Calculated properties

| Crystal | Symmetry | System | Functional | Volume [Å³/atom] | lab value |
|---|---|---|---|---|---|
| AgCaFO | P4/nmm, No. 129 | - | GGA-PBE | 14.5 | - |
| Sc3GaN4 (scandium gallium nitride) | Fmmm, No. 69 | - | PET-OMat-S (machine-learned potential) | 11.2 | - |
| HfZr3O8 (hafnium zirconium oxide) | C2/m, No. 12 | - | SevenNet-l3i5 (machine-learned potential) | 13.2 | - |
| intermetallic Zr2Ni | I4/mcm, No. 140 | - | EAM (force field) | 17.8 | volume = 18.32 Å³/atom (diffraction) |
| MgRuP2 (magnesium ruthenium phosphide) | R3m, No. 160 | at 4 GPa | GGA-PBE | 19.9 | - |
| CuPt-ordered AsGa2P | R3m, No. 160 | +2% biaxial strain in the (0001) plane | MACE-MPA-0 (machine-learned potential) | 22.8 | - |
| CNNbTa | P3m1, No. 156 | at 5 GPa | PET-MAD-S 1.6 (machine-learned potential) | 10.7 | - |
| Ga5AlN6 (gallium aluminum nitride) | P3m1, No. 156 | +0.5% uniaxial strain along [11-20] | MACE-MPA-0 (machine-learned potential) | 11.6 | - |
| rock salt calcium sulfide | - | - | GGA-PBE | 23.3 | volume = 23.03 Å³/atom (diffraction) |
| MgPbS2 | P-6m2 | - | rev-vdW-DF2 | 29.8 | - |
| intermetallic AgIn4AuSn4 | C2, No. 5 | - | GGA-PBE | 26.1 | - |
| intermetallic AuCu6 | R-3m, No. 166 | -0.5% uniaxial strain along [0001] | RPBE | 13.6 | - |
| FPTa | P3m1, No. 156 | +1% uniaxial strain along [1-100] | DFT-LDA | 15.5 | - |
| BGa2InN4 | P3m1, No. 156 | - | PET-MAD-S 1.6 (machine-learned potential) | 11.0 | - |
| intermetallic TiTaWMo | Cmm2, No. 35 | +0.8% biaxial strain in the (010) plane | GGA-PBE | 16.6 | - |
| titanium dioxide(B) | - | +1.5% uniaxial strain along [010] | GFN1-xTB (tight binding) | 10.6 | unstrained TiO2 (P42/mnm): volume = 10.41 Å³/atom (diffraction) |
| GeO8Sn3 | P3m1, No. 156 | - | rigid-ion Morse (force field) | 26.7 | - |
| Cs2ZrI6 (cesium zirconium iodide) | Fm-3m, No. 225 | - | PET-OMAD-S (machine-learned potential) | 42.3 | - |
| Cd2Se4TeZn3 | Imm2, No. 44 | -3% biaxial strain in the (001) plane | GGA-PBE | 26.4 | - |
| fcc gold | - | - | GGA-PBEsol | 17.0 | volume = 16.88 Å³/atom (293 K, diffraction) |
| TlSe (thallium monoselenide) | F-43m, No. 216 | - | PET-OMat-S (machine-learned potential) | 38.3 | TlSe (I4/mcm): volume = 28.02 Å³/atom (diffraction) |
| InVP2Br2 | P-6m2 | -1% uniaxial strain along [1-100] | PBE+D3(BJ) | 22.7 | - |
| FeS (iron(II) sulfide) | P63/mmc, No. 194 | - | PBE+D2 | 11.9 | volume = 14.47 Å³/atom (diffraction) |
| IrCuAl6 | P-6m2 | at 2.5 GPa | MACE-MPA-0 (machine-learned potential) | 15.1 | - |
| IPZr | P3m1, No. 156 | - | PET-MAD-S 1.6+D3(BJ) (machine-learned potential) | 27.7 | - |
| WMo2Si6 (tungsten molybdenum silicide) | C222, No. 21 | -0.5% biaxial strain in the (010) plane | GGA-PBEsol | 13.2 | - |
| TaWCrC (tantalum tungsten chromium carbide) | P-6m2, No. 187 | - | MACE-MPA-0 (machine-learned potential) | 13.4 | - |
| α-nickel(II) sulfide | P63/mmc, No. 194 | started as P63mc | MACE-MPA-0 (machine-learned potential) | 13.5 | volume = 13.60 Å³/atom (diffraction) |
| wurtzite cadmium sulfide | P63mc, No. 186 | - | r²SCAN | 25.4 | volume = 25.12 Å³/atom (diffraction) |
| ScCu2GaO4 | P-3m1 | - | MACE-MPA-0 (machine-learned potential) | 12.4 | - |
| cubic barium titanate | Pm-3m, No. 221 | at 4.5 GPa | rigid-ion Morse (force field) | 12.5 | BaTiO3 (Pm-3m) at ambient pressure: volume = 13.61 Å³/atom (diffraction) |
| ScAsO4 (scandium arsenate) | I-4, No. 82 | - | GGA-PBE | 23.1 | - |